Simulation summary

We ran r2SCAN on Cr2Mn2Sb2O9 in P-3c1 and found that its largest single-site spin moment (m_max) is 4.470 μ_B.
We ran r2SCAN on Rb3Mn2F9 in P63/mmc and found that its largest single-site spin moment (m_max) is 3.770 μ_B.
When CuAlCr4S8 in F-43m (+1.5% biaxial strain in the (001) plane) is calculated with PBE0, the largest single-site spin moment (m_max) is 2.836 μ_B. Measurements on unstrained CuAlCr4S8 (F-43m) find an ordered moment of 2.2 μB (for Cr, 2 K, powder neutron diffraction).
We ran HSEsol on H4FeO2Cl2 in C2/m and found that its largest single-site spin moment (m_max) is 3.684 μ_B.
We ran PBEsol on MnCr2O4 in F-43m, cubic and found that its largest single-site spin moment (m_max) is 3.798 μ_B.
When La2MnNiO6 in Fm-3m, cubic is calculated with PBE, the largest single-site spin moment (m_max) is 2.596 μ_B. In experiments on La2MnNiO6 (double perovskite), the ordered moment is 3 μB (ceramic, for Mn, neutron diffraction).
When ScBiFe2O6 in R3, rhombohedral is calculated with r2SCAN+rVV10 (remark: not the ground state), the largest single-site spin moment (m_max) is 3.881 μ_B.
When LiCaTiH6 in F-43m, cubic is calculated with r2SCAN, the largest single-site spin moment (m_max) is 0.734 μ_B.
When Mn2In2Al in Cmce, orthorhombic is calculated with PBE, the largest single-site spin moment (m_max) is 2.850 μ_B.
We ran r2SCAN on Ag2CdVF8 in I-4, tetragonal and found that its largest single-site spin moment (m_max) is 1.080 μ_B.
We ran LDA on MnV2O6 in C2/m, monoclinic (pressure: 12 GPa) and found that its largest single-site spin moment (m_max) is 3.724 μ_B.
We ran r2SCAN on RbLuV2O7 in P4/mmm, tetragonal and found that its largest single-site spin moment (m_max) is 0.000 μ_B.
We ran PBE+U on Rb2NiC2O6 in Fdd2, orthorhombic and found that its largest single-site spin moment (m_max) is 1.780 μ_B.
When Ba2HfVO6 in P4/mmm, tetragonal is calculated with HSE06, the largest single-site spin moment (m_max) is 0.985 μ_B.
When Sr3ZrMoO7 in I4mm, tetragonal is calculated with WC (remark: doubtful), the largest single-site spin moment (m_max) is 0.400 μ_B.
We ran PBE+U on GdMo2Os4Fe6 in Immm, orthorhombic and found that its largest single-site spin moment (m_max) is 6.960 μ_B.
When Sc2BiFeO6 in Cm (+2% biaxial strain in the (001) plane) is calculated with PBEsol, the largest single-site spin moment (m_max) is 3.827 μ_B, the E_strain is 2.914 meV/atom and the ⟨σ∥⟩ (tension positive) is 1.608 GPa.
We ran r2SCAN on FeZn7Ge4O16 in P-1, triclinic and found that its largest single-site spin moment (m_max) is 3.690 μ_B.
When Eu2ZnGe3 in P-3m1, trigonal is calculated with PBE+U, the largest single-site spin moment (m_max) is 6.740 μ_B.
When α-MoCl3 (-3.6% (001) biaxial strain) is calculated with rVV10, the largest single-site spin moment (m_max) is 1.165 μ_B, the E_strain is 18.32 meV/atom and the ⟨σ∥⟩ (tension positive) is -3.797 GPa.
We ran PBE on Cr6B2Sn5 in Amm2, orthorhombic and found that its largest single-site spin moment (m_max) is 2.230 μ_B.
When VCuI2F in C2/m is calculated with HSE06, the largest single-site spin moment (m_max) is 2.113 μ_B.
We ran PBE on CoPdF4 in Cmmm, orthorhombic (+1.5% (001) biaxial strain) and found that its largest single-site spin moment (m_max) is 2.559 μ_B and its ⟨σ∥⟩ (tension positive) is 1.400 GPa.
When VF2 in P4_2/mnm, tetragonal is calculated with WC+U, the largest single-site spin moment (m_max) is 2.474 μ_B.
We ran r2SCAN on CuZn3O4 in C2/m, monoclinic (-1.5% (001) biaxial strain) and found that its largest single-site spin moment (m_max) is 0.647 μ_B.
When Mo4InSe8 in F-43m, cubic is calculated with PBEsol, the largest single-site spin moment (m_max) is 0.178 μ_B.
We ran HSEsol on Sc2Ni2N3I3 in P-6m2, hexagonal and found that its largest single-site spin moment (m_max) is 1.571 μ_B.
When BaSrMn2O6 in P-6m2, hexagonal is calculated with r2SCAN (remark: not the ground state), the largest single-site spin moment (m_max) is 2.806 μ_B.
When cubic perovskite CaFeO3 in Pm-3m is calculated with MS2 (remark: doubtful: the k-mesh, or the interpolation on it, may be too coarse), the largest single-site spin moment (m_max) is 2.880 μ_B. In the lab, CaFeO3 (Pnma) shows an ordered moment of 3.5 μB (for Fe, the larger of two Fe moments, in a spiral model, at 15 K, by neutron diffraction, on a powder).
When MnIrNiSn7 in Fmm2, orthorhombic is calculated with PBE, the largest single-site spin moment (m_max) is 2.020 μ_B.
When NaNiSbO4 in Imma, orthorhombic is calculated with PBE+U, the largest single-site spin moment (m_max) is 1.780 μ_B.
When calcite-type FeBO3 is calculated with BLYP (remark: not the ground state), the largest single-site spin moment (m_max) is 4.091 μ_B. In experiments on it, the ordered moment is 4.7 μB (for Fe, at 77 K).